Calculated properties

Calculations on hexagonal Sc3In (P63/mmc) with rVV10 yield a magnetic moment per atom of 0.33 μB/atom. In the lab, it shows a saturation moment per atom of 0.05 μB. Calculations on CuN3 (I41/a) (on the r2SCAN structure) with DD-RSH-CAM with spin-orbit coupling yield a theoretical direct gap E_g^dir of 3.54 eV. Experiment gives it a band gap of 4.17 eV. Calculations on MgO (Fm-3m) with HSE06 yield a ΔE_f of -2.80 eV per atom. Experimentally, it has a formation enthalpy of -143.84 kcal/mol (periclase). Calculations on hexagonal Laves phase Al2Hf (geometry optimized with r2SCAN) with RPA yield a ΔE_f of -0.44 eV per atom. With r2SCAN, we obtain for Cu3Au-type Cu3Pd a cell length a of 3.673 Å. When it is measured, a = 3.722 Å (L1_2). With PBEsol, we obtain for santarosaite (CuB2O4) (geometry optimized with r2SCAN) (remark: on the structure from r²SCAN) an optical dielectric constant of 5.12. With r2SCAN, we obtain for Li2GeO3 (Cmc21) a highest vibrational frequency at Γ including longitudinal-transverse optical splitting of 922 1/cm. Calculations on 1T-ZrS2 (P-3m1) with revPBE (remark: it relaxed far from the starting structure; the highest of several in any direction) yield a longitudinal optical phonon frequency at the Γ point of 329 1/cm. Calculations on Ni13Nd3B2 (P6/mmm) with r2SCAN+rVV10 (remark: 4f moments left out) yield a spin moment per Ni atom of 0.48 μB. With r2SCAN+D4, we obtain for bcc V a mean atomic volume of 13.2 Å³/atom. Experimentally, V (Im-3m) has a volume of 13.83 Å³/atom (diffraction). With LDA, we obtain for HfRh (Pm-3m) a mean atomic volume of 16.4 Å³/atom. In the lab, it shows a volume of 16.80 Å³/atom (diffraction). With RPBE, we obtain for Os (P63/mmc) an elastic constant C33 of 798 GPa, an elastic constant C44 of 249 GPa and an elastic constant C66 of 249 GPa. Measurements on Os (P63/mmc) find a C33 of 819.9 GPa (single crystal, 300 K), a C44 of 259.2 GPa (single crystal, 300 K) and a C66 of 268 GPa (single crystal). With HSE06, we obtain for rock-salt PbSe (Fm-3m) a G (polycrystalline average) of 30.1 GPa, an isotropic Young's modulus of 75.6 GPa, an isotropic Poisson ratio ν of 0.254, an elastic constant C11 of 128 GPa, an elastic constant C12 of 13.2 GPa and an elastic constant C13 of 13.2 GPa. In the lab, it shows a shear modulus of 26.2 GPa (isotropic average of measured elastic constants), a Young's modulus of 66.9 GPa (clausthalite), a Poisson's ratio of 0.29 (300 K, ultrasonic pulse-echo), a C11 of 123.7 GPa (300 K) and a C12 of 19 GPa (300 K). Calculations on thortveitite-type Mn2P2O7 (C2/m) with PBE (remark: of the electrons alone, at long wavelengths) yield a refractive index n of 1.85 and a birefringence of 0.0543. As measured, it has a refractive index of 1.695 (at 589 nm). With BLYP, we obtain for orthorhombic SiP (Cmc2_1) (remark: it relaxed far from the starting structure) a mean atomic volume of 36.1 Å³/atom. Experiment gives it a volume of 20.64 Å³/atom (293 K, diffraction). Calculations on HfB2O5 (P21/c) with vdW-DF-cx yield an elastic constant C33 of 443 GPa, an elastic constant C44 of 152 GPa and an elastic constant C66 of 134 GPa.